r²SCAN+rVV10 gives triclinic GdPd$_{15}$Se$_{31}$Cl in #1 (remark: the magnetic order is undecided) a net magnetic moment μ of 0.15 μB/atom.
DFT (r2SCAN) gives tetragonal CdZnGe$_{2}$As$_{4}$ in #82 a calculated electronic band gap of 0.32 eV.
r²SCAN+rVV10 predicts that hexagonal Mg$_{3}$In$_{2}$Cl$_{8}$ in #186 has a calculated electronic band gap of 3.27 eV.
r²SCAN+rVV10 gives monoclinic KLaTi$_{3}$Bi$_{3}$Sb$_{2}$ in #12 a shear elastic modulus of 18 GPa and an E-modulus of 47 GPa.
r²SCAN+rVV10 predicts that trigonal Sr$_{9}$Bi$_{2}$Te$_{6}$ in #162 has a calculated electronic band gap of 0.54 eV.
r²SCAN+rVV10 predicts that trigonal CdI in #164 has a heat of formation of -0.48 eV/atom.
hybrid DFT (HSE06) predicts that monoclinic Ca$_{7}$Zn$_{16}$GeSb$_{16}$ in #8 has a heat of formation of -0.48 eV/atom.
DFT (r2SCAN) gives orthorhombic AgAlO$_{2}$ a mass per unit volume of 5.44 g cm⁻³, an E$_{compound}$ − E$_{competing}$ phases of 83 meV per atom and an E$_{coh}$ of 5.13 eV/atom.
DFT (r2SCAN) gives cubic Zr$_{3}$Al in #223 a bulk elastic modulus of 102 GPa.
the study of doping limits (r²SCAN+rVV10, against HSE06's band edges) gives monoclinic PdSeO$_{3}$ in #11 a p-type doping limit relative to the valence band maximum of -0.26 eV.
an estimate of Ce³⁺'s light (PBEsol ΔSCF and a learned potential's force constants) gives orthorhombic CaYSiO$_{3}$N in #62 an estimated Ce³⁺ Stokes shift of 0.38 eV and an estimated spectral width of each of the two luminescence bands of trivalent cerium at 300 K of 259 meV.
DFT (r2SCAN) predicts that tetragonal Ni$_{6}$AuGe in #123 has a calculated electronic band gap of 0.00 eV.
DFT (PBEsol) gives orthorhombic V$_{5}$Re$_{4}$S in #63 a heat of formation of -0.45 eV/atom.
DFT (r2SCAN) gives Zn2GeSiN4 in I-4 a cell volume per atom of 10.8 Å^3/atom.
DFT (r2SCAN) gives the (114) surface of V7Ir in I4/mmm a γ$_{surf}$ of 2.94 J/m2.
r²SCAN+U gives tetragonal CeNi$_{2}$O$_{4}$ in #129 a heat of formation of -2.20 eV/atom.
DFT (r2SCAN) predicts that a neutral vacant rhodium site in cubic Sr$_{3}$Mg$_{8}$Rh$_{4}$ in #225 has a vacancy-induced Δμ$_{tot}$ of 0.00 μ_B.
DFT (r2SCAN) gives hexagonal MgRuSi in #189 a net magnetic moment μ of 0.00 μB/atom.
DFT (PBEsol) predicts that rhombohedral Ba$_{9}$Pd$_{6}$O$_{2}$ in #148 has a mass per unit volume of 6.38 g cm⁻³, an E$_{compound}$ − E$_{competing}$ phases of 57 meV per atom and a density of states at the Fermi level of 0.59 per eV per atom.
DFT (r2SCAN) gives a (010) slab of SmAu4Si2 in Cmmm, No. 65 a γ$_{surf}$ of 0.97 J/m2.
r²SCAN+U gives monoclinic TiV$_{2}$MoO$_{10}$ in #4 an O vacancy formation energy E$_{vac}$ at the surface of 1.81 eV.
DFT (r2SCAN) predicts that monoclinic LuO(OH) in #11 has a heat of formation of -2.84 eV/atom.
DFT (r2SCAN) predicts that orthorhombic Cs$_{2}$LiPO$_{4}$ in #62 has a shear elastic modulus of 15 GPa and an E-modulus of 40 GPa.
DFT (r2SCAN) gives hexagonal NaSnP in #186 a cell volume per atom of 25.6 Å^3/atom.